{"formula": "FeOs3Zr2", "sg": "P6_3/mmc, hexagonal", "xc": "PBE", "D_calc [g cm⁻³]": 13.72, "E_compound − E_competing phases [meV/atom]": 10, "atomization energy per atom [eV per atom]": 7.46, "electronic DOS g(E_F) [per eV per atom]": 1.01}
{"formula": "FeLaN2Sr", "sg": "P4/nmm, tetragonal", "xc": "r2SCAN", "cell volume per atom [Å^3/atom]": 18}
{"formula": "Br6GeRb2", "sg": "Fm-3m, cubic", "xc": "r2SCAN+rVV10", "net spin moment [μB per atom]": 0.0}
{"formula": "SiSn2Zr6", "sg": "P-62m, hexagonal", "xc": "r2SCAN", "cell volume per atom [Å^3/atom]": 22}
{"formula": "O2PbTl2", "sg": "Pna2_1, orthorhombic", "xc": "r2SCAN+rVV10", "D_calc [g cm⁻³]": 9.56, "E_compound − E_competing phases [meV/atom]": 29, "atomization energy per atom [eV per atom]": 3.59}
{"formula": "CsCu3O2", "sg": "P-3m1, trigonal", "xc": "r2SCAN", "cell volume per atom [Å^3/atom]": 21, "measured": "volume 21.65 Å³/atom (diffraction)"}
{"formula": "BeBrF", "sg": "C222_1, orthorhombic", "xc": "r2SCAN+rVV10", "calculated smallest direct bandgap minus fundamental bandgap of an isolated layer [eV]": 0.00, "IP of the freestanding monolayer [eV]": 7.62, "vacuum level offset ΔE_vac between the two sides of an isolated layer [eV]": 0.00, "calculated E_g(monolayer) − E_g(bulk) [eV]": 0.36, "isolated-layer net areal moment density m/A [μB per nm²]": 0}
{"formula": "Ba2FeP2", "sg": "Ibam, orthorhombic", "xc": "r2SCAN+rVV10", "D_calc [g cm⁻³]": 4.74, "E_compound − E_competing phases [meV/atom]": 75, "atomization energy per atom [eV per atom]": 4.27, "electronic DOS g(E_F) [per eV per atom]": 0.12}